## HgMnTe₂ (#8), with the lattice vectors of CdMnTe₂
GGA-PBEsol results
magnetic moment per atom: 0.00 Bohr magnetons per atom

## In₅GaAl₂N₈ (#8), (001) plane strained biaxially by -1.2%
CHGNet 0.3.0 (machine-learned potential) results
elastic strain energy: 2.204 meV atom⁻¹
mean in-plane normal stress in the tension-positive convention: -2.089 GPa

## scandium aluminate (ScAlO₃) (#155), ε_[0001] = -2.4%, uniaxial
GGA-PBE results
cell length a: 5.138 Å
unit-cell parameter c: 13.39 Å
mass density: 3.903 g/cc
mean NN distance: 1.968 Å
shortest Sc–neighbor distance in the first coordination shell: 2.023 Å
longest Sc–neighbour distance in the first coordination sphere: 2.212 Å
expt.: unstrained ScAlO3 (perovskite, Pnma): density 4.28 g/cm³

## CdHgBr4 (P-4m2)
PBEsol+D3(BJ) results
cell volume per atom: 30.5 Å³/atom

## CdZnSSe (#25), (001) plane strained biaxially by +0.8%
SevenNet-0 (machine-learned potential) results
cell volume per atom: 24.9 Å³/atom

## ScSbSe₂Te (#160)
SevenNet-0+D3(BJ) (machine-learned potential) results
cell volume per atom: 26.5 Å³/atom

## yttrium orthoaluminate (YAlO₃) (#74)
SevenNet-0 (machine-learned potential) results
shear modulus (VRH average): 86.58 GPa
Hill Young's modulus E_H: 224.2 GPa
Poisson's ratio (Voigt–Reuss–Hill average): 0.295
polycrystalline P-wave velocity: 7.553 km/s
transverse elastic wave velocity in the polycrystal: 4.075 km/s
elastic-constant Debye temperature T_D: 619.6 K
expt.: YAlO3 (Pnma): longitudinal speed of sound 8.13 km/s (at room temperature, from the elastic moduli and density); YAlO3 (perovskite structure, Pnma): transverse speed of sound 4.57 km/s (polycrystal)

## Fe₃Co₃Si₂ (#160), (0001) plane strained biaxially by -4.5%
PET-OMat-S (machine-learned potential) results
cell volume per atom: 10.5 Å³/atom

## Nb2Si3C5 (R3m), +1% uniaxial strain along [0001]
revTPSS results
density of states within about 0.2 eV of the Fermi energy: 0.376 states/eV per atom

## hcp La (P63/mmc), -1.2% uniaxial strain along [11-20]
GGA-PBEsol results
remark: without LO-TO splitting
maximum zone-center phonon frequency (no LO-TO splitting): 79 cm⁻¹

## FeCo2Ni (C2/m)
GGA-PBE results
cell length a: 8.296 Å
b: 2.495 Å
unit-cell parameter c: 4.382 Å
mass density: 8.627 g/cc
mean NN distance: 2.493 Å
lattice parameter β (conventional cell): 99.47 deg

## MgZnO₂ (#31), ε_[010] = +3%, uniaxial
rigid-ion Morse (force field) results
elastic strain energy: 0.830 meV atom⁻¹
axial stress under uniaxial loading (tensile positive): 0.802 GPa

## PbSrTi₂O₆ (#38)
r²SCAN results
lowest zone-center optical phonon frequency (negative if imaginary): 27.90 cm⁻¹

## nickel gallium sulfide (NiGa₂S₄) (#12), ε_[010] = +1%, uniaxial
DFT-LDA results
magnetic moment per atom: 0.00 Bohr magnetons per atom

## Bi₂Sb₂Se₃Te₃ (#160), (0001) plane strained biaxially by -3%, remaining dimensions unchanged
PBE+D4 results
remark: doubtful: the gap is so narrow that the bands may be inverted
hole effective mass (harmonic mean over directions): 0.133 m₀

## WCr3O8 (Cmmm), +1.6% biaxial strain in the (001) plane
MACE-MPA-0 (machine-learned potential) results
cell volume per atom: 11.0 Å³/atom

## La₂MnAlO₆ (#123)
PET-OMat-S (machine-learned potential) results
C44: 102.2 GPa

## lithium bromide (LiBr), atomically thin sheet, biaxially strained in plane by +0.8%
HSE06@PBE results
ionization potential: 8.12 eV

## Li₃AuBr₄ (#139)
PW91 results
density of states within about 0.2 eV of the Fermi energy: 0.087 states/eV per atom

## PtPdNi₂Si₄ (#6)
BLYP results
density of states within about 0.2 eV of the Fermi energy: 0.332 states/eV per atom

## Hf₂ZrTiO₈ (#21), (001) plane strained biaxially by +1%
GGA-PBEsol results
cell length a: 5.612 Å
b: 10.45 Å
unit-cell parameter c: 5.497 Å
mass density: 6.428 g/cc
mean NN distance: 2.005 Å
shortest Ti–neighbor distance in the first coordination shell: 1.954 Å

## CdZn₃O₂Te₂ (#115)
GGA-PBE results
cell volume per atom: 20.6 Å³/atom

## PbSnTi₂O₆ (#123)
MACE-MPA-0 (machine-learned potential) results
shear modulus (VRH average): 86.24 GPa
Hill Young's modulus E_H: 223.3 GPa
C11: 292.2 GPa
C12: 125.5 GPa
C13: 126.0 GPa
C33: 293.0 GPa

## InGaAlSb₃ (#8)
GGA-PBEsol results
remark: doubtful: the gap is so narrow that the bands may be inverted
hole effective mass (harmonic mean over directions): 0.051 m₀

## cubic lanthanum aluminate, with the lattice vectors of YAlO₃
GGA-PBE results
remark: without LO-TO splitting
maximum zone-center phonon frequency (no LO-TO splitting): 748 cm⁻¹

## 2H-WSe2 (P63/mmc), -3% biaxial strain in the (0001) plane, other dimensions held
GFN1-xTB (tight binding) results
theoretical energy gap: 1.14 eV
expt.: WSe2 (P63/mmc): band gap 1.2 eV (n-type)

## lead fluoride (PbF₂) (#92)
GGA-PBEsol results
mass density: 7.605 g/cc
mean NN distance: 2.324 Å
cell length a: 5.166 Å
avg. NN distance at the Pb site (4 neighbors): 2.365 Å
expt.: PbF2 (phase not stated): density 8.24 g/cm³ (293 K, one of two values)

## Sc₂GeSiO₇ (#8)
WC results
electron effective mass: 2.34 m₀

## BaZnNF (#129)
LAK results
hole effective mass (harmonic mean over directions): 0.964 m₀

## HfTaC₂ (#10), P2/m atomic arrangement
r²SCAN results
theoretical energy gap: 0.00 eV

## aluminum nitride (AlN), atomically thin sheet, uniaxial strain of -1.6% parallel to the shortest primitive vector
PBE0@PBE results
theoretical energy gap: 4.84 eV

## CrF3 (R-3c), +1.2% biaxial strain in the (0001) plane
PBEsol+U results
cell volume per atom: 11.6 Å³/atom